As2PbSb2SnZn2 (#42)
functional: HSE06
calculated band gap: 0.00 eV

Ag2HgGeSe2Te2 (P1), P1 order with 50% unlike pairs
functional: PBEsol
calculated band gap: 0.00 eV

MoAu5 (P2/m), +1.6% biaxial strain in the (001) plane
functional: HISS
calculated band gap: 0.00 eV

wurtzite indium(III) nitride, +1.5% isotropic strain within the (0001) plane
functional: SCAN
volume: 15.8 Å³ per atom
experimental value: unstrained InN (P63mc): volume 15.39 Å³/atom (diffraction)

PSiTi (#129)
functional: GAM
formation energy: -0.58 eV per atom

Fe3NiZr2 (#166)
functional: BEEF-vdW
remark: not the ground state; doubtful
formation energy: -0.27 eV per atom

Co2MnGa (P4/mmm), started as P4/mmm (form 2)
functional: SevenNet-l3i5 (machine-learned potential)
remark: doubtful: it relaxed to a cell whose proportions differ from the given one's by over 8%
bulk modulus: 115 GPa

BiCu2MnSe4 (#121)
functional: PBEsol
calculated band gap: 0.00 eV

CuNbO3 (#12)
functional: HSE06
volume: 14.0 Å³ per atom
experimental value: volume 13.54 Å³/atom (diffraction)

Ba3HfMnO9Ti (#156)
functional: DD-r²SCANH
largest spin moment on one atom: 2.931 μB

Cu2ZnGeTe4 (Ama2)
functional: HSE06
density of states within about 0.4 eV of the Fermi level: 0.230 states/eV per atom

La3Sb5Sc (#193)
functional: PBEsol
density: 7.197 g/cm³
mean distance to the nearest neighbour: 3.075 Å
lattice constant a: 9.514 Å
lattice constant c: 6.302 Å
mean distance from the Sc site to its 8 nearest neighbours: 2.986 Å

AgAlOSe (#129)
functional: RPA@r²SCAN
formation energy: -1.16 eV per atom

AlGeO6Ta (#102), +1% [001] uniaxial strain
functional: r2SCAN
electron effective mass: 0.75 electron masses

Co2Cu3Mo3 (#189)
functional: r2SCAN
density: 9.404 g/cm³
mean distance to the nearest neighbour: 2.508 Å
lattice constant a: 6.823 Å
lattice constant c: 2.612 Å
mean distance from the Mo site to its 12 nearest neighbours: 2.635 Å

Fe7Ni (#47)
functional: LDA
magnetic moment: 2.26 μB per atom

CoNi6Si7 (#123), fixed Ru6CoSi7 cell
functional: PBEsol
density of states within about 0.4 eV of the Fermi level: 0.482 states/eV per atom

CdPd7 (#225), -2.4% isotropic strain within the (110) plane
functional: GFN1-xTB (tight binding)
volume: 15.8 Å³ per atom

IrTa4 (#87)
functional: PET-OMat-S (machine-learned potential)
bulk modulus: 224 GPa

MnNa2O4Sc (#10)
functional: optB88-vdW
remark: doubtful: it includes the strain energy of another functional's geometry
formation energy: -2.67 eV per atom

CISb (#59)
functional: rev-vdW-DF2
volume: 36.7 Å³ per atom

IrRbS2 (#164)
functional: MACE-MPA-0+D3(BJ) (machine-learned potential)
bulk modulus: 79 GPa

tetragonal zinc orthotitanate, +0.75% isotropic strain within the (001) plane
functional: rigid-ion Morse (force field)
energy relative to the unstrained cell: 0.742 meV/atom
mean in-plane stress, positive in tension: 1.499 GPa

C6H12S2 (#2)
functional: r²SCAN+D3(BJ)-ATM
calculated band gap: 2.46 eV

Mo2Al3 (I4/mmm), at 4.5 GPa
functional: PBEsol+DMFT
largest lasting moment of a d shell in the paramagnet: 0.095 μB
largest instantaneous moment of a d shell: 1.736 μB
mass enhancement of the quasiparticles: 1.105

Li2ThBi2 (P-3m1)
functional: LDA (VWN)
electron effective mass: 0.38 electron masses

B2 TaRu (Pm-3m), at 1.5 GPa
functional: LAK
density of states within about 0.2 eV of the Fermi level: 1.522 states/eV per atom
mean Fermi velocity: 3.389 10⁵ m/s

NiPdSc2 (#123)
functional: PET-OMat-S (machine-learned potential)
volume: 17.1 Å³ per atom

AlCsS2 (#15), -1.5% [010] uniaxial strain
functional: HSE06
volume: 31.7 Å³ per atom

C4H8N2S2 (#15)
functional: GW (G0W0@r²SCAN)
calculated band gap: 6.10 eV

Mg2NbO3 (#12)
functional: MACE-MPA-0 (machine-learned potential)
shear modulus (Hill average): 69.93 GPa
Young's modulus (Hill average): 185.9 GPa
highest zone-centre vibration of the computed cell: 641.6 cm⁻¹
Poisson's ratio (Hill average): 0.329
longitudinal speed of sound in a polycrystal: 7.396 km/s
transverse speed of sound in a polycrystal: 3.732 km/s

Ni2PdRhSn2 (#99)
functional: LDA
density of states within about 0.2 eV of the Fermi level: 0.480 states/eV per atom